{"formula": "HfVTe4", "sg": "P2/m", "xc": "LDA", "net spin moment [Bohr magnetons per atom]": 0.20}
{"formula": "MnNi2Al", "sg": "Fm-3m", "case": "(110) face, 6.1 Å thin film", "xc": "GGA-PBEsol", "net spin moment [Bohr magnetons per atom]": 1.02}
{"formula": "Cd2Al3CrS8", "sg": "R-3m", "xc": "GGA-PBE", "net spin moment [Bohr magnetons per atom]": 0.21}
{"formula": "CoPd", "case": "(100) thin film, ≈8-Å-thick layer, film plane {110} in the underlying cubic frame, outermost Pd exchanged for Ir", "xc": "r²SCAN", "net spin moment [Bohr magnetons per atom]": 1.38}
{"formula": "CoCu", "sg": "P-6m2", "case": "(11-20) face, 4.9 Å thin film", "xc": "RPBE", "net spin moment [Bohr magnetons per atom]": 0.89}
{"formula": "CaCu5-type YNi5", "xc": "LDA", "net spin moment [Bohr magnetons per atom]": 0.13}
{"formula": "CoAuCuIn", "sg": "F-43m", "case": "(110) surface, 4.3 Å film", "xc": "AM05", "remark": "doubtful", "net spin moment [Bohr magnetons per atom]": 0.33}
{"formula": "IrCo", "sg": "R-3m", "case": "(11-20) face, 7.8 Å thin film", "xc": "GGA-PBE", "net spin moment [Bohr magnetons per atom]": 0.86}
{"formula": "NiAg", "sg": "P-6m2", "case": "(11-20) face, 4.0 Å thin film", "xc": "GGA-PBEsol", "remark": "doubtful", "net spin moment [Bohr magnetons per atom]": 0.29}
{"formula": "CeCu2Ge2", "sg": "I4/mmm", "case": "(100) face, 4.1 Å thin film", "xc": "GGA-PBEsol", "net spin moment [Bohr magnetons per atom]": 0.16}
{"formula": "CoNiCu", "sg": "Imm2", "case": "(110) face, 10.1 Å thin film", "xc": "optB88-vdW", "net spin moment [Bohr magnetons per atom]": 0.76}
{"formula": "Mn2IrPt", "sg": "C2/m", "xc": "revPBE", "remark": "not the ground state", "net spin moment [Bohr magnetons per atom]": 0.79}
{"formula": "NiFe", "sg": "R-3m", "xc": "GGA-PBE", "net spin moment [Bohr magnetons per atom]": 1.64, "expt.": "Fe0.5Ni0.5 (alloy, Fm-3m): saturation moment per atom = 1.65 μB (magnetisation)"}
{"formula": "CdCl2-type NiCl2", "xc": "PBE+D3(BJ)", "net spin moment [Bohr magnetons per atom]": 0.67}
{"formula": "Cr2Cl3Br3", "sg": "R3", "xc": "MS2", "net spin moment [Bohr magnetons per atom]": 0.75}
{"formula": "MnPdGe", "sg": "P-62m", "xc": "r²SCAN", "net spin moment [Bohr magnetons per atom]": 1.18, "expt.": "saturation moment per atom = 1.167 μB (powder, 6 K, saturation magnetization)"}